Compound, Symmetry, Functional, Remark, ΔHf [eV per atom], experiment
TiZrCN, #160, DFT (r2SCAN), -, -1.51, -
VC, P-6m2, PET-MAD-S 1.6 (machine-learned potential), -, -0.36, VC (Fm-3m): formation enthalpy = -101 kJ/mol (298 K)
SnCdS2, #123, DFT (r2SCAN), -, -0.54, -
SnBi2Se4, Cccm, DFT-PBEsol, -, -0.31, -
TaW2Mo2, I4/mmm, DFT-PBE, -, -0.08, -
Sb3Ga2P5, R3m, PET-OMat-S (machine-learned potential), doubtful: it relaxed to a cell whose proportions differ from the given one's by over 8%, 0.02, -
In6As5N, #157, DFT-PBEsol, -, -0.12, -
Ti2TaNbO8, Pnc2, DFT (LDA), doubtful: it includes the strain energy of another functional's geometry, -3.30, -
TaSbS5, I4mm, MS2, doubtful: it includes the strain energy of another functional's geometry, -0.12, -
ordered In0.25Ga0.75Sb, #6, PET-MAD-S 1.6 (machine-learned potential), -, -0.21, -
Sr3AsBi, #221, r2SCAN+SOC, -, -1.07, -
pyrite-type gold diantimonide, -, PW91, doubtful: it includes the strain energy of another functional's geometry, 0.01, "formation enthalpy = -16.2 kJ/mol, or -0.05597 eV/atom (298 K, solution calorimetry in liquid Sb)"
CoAg2NiAl4, I4mm, optB88-vdW, doubtful: it includes the strain energy of another functional's geometry, -0.21, -
MnFePt2, I-4m2, DFT-PBE, not the ground state, -0.22, -
TaNbAs2O10, Pm, DFT-PBEsol, -, -1.79, -
IrNiGeSi, #31, PET-OMat-S (machine-learned potential), -, -0.47, -
Si3CO8, #5, DFT-PBE, doubtful: it includes the strain energy of another functional's geometry, -2.24, -
ErFeC4, #139, DFT-PBE, -, 0.63, -
Na2PtH4, #139, MACE-MPA-0 (machine-learned potential), -, -0.44, -
ordered InP0.6As0.4, #160, DFT-PBE, -, -0.23, -
SrCu3Cr4O12, #204, PBE+U, -, -1.88, -
Au3Al2GaTe6, Cm, revPBE, -, -0.16, -
Pd5CoGe3, Amm2, DFT-PBEsol, -, -0.48, -
57R-carborundum, -, optB88-vdW, doubtful: it includes the strain energy of another functional's geometry, -0.28, SiC (phase not stated): formation enthalpy = -67 kJ/mol (298 K)
TiMo, #67, DFT (r2SCAN), doubtful: it includes the strain energy of another functional's geometry, 0.02, -
TiTaNb5N7, #8, DFT-PBEsol, -, -1.32, -
GaY5N6, #8, DFT-PBEsol, doubtful: it includes the strain energy of another functional's geometry, -1.45, -
Sc2YAlN4, #12, DFT (LDA), -, -1.99, -
Sn2CSe6, #21, DFT-PBE, -, 0.24, -
TaSi3C4, #156, PET-MAD-S 1.6 (machine-learned potential), -, -0.17, -
NbW3O8, #8, DFT-PBE, doubtful: it includes the strain energy of another functional's geometry, -1.93, -
Ta6WGe7, #12, MACE-MPA-0 (machine-learned potential), -, 0.02, -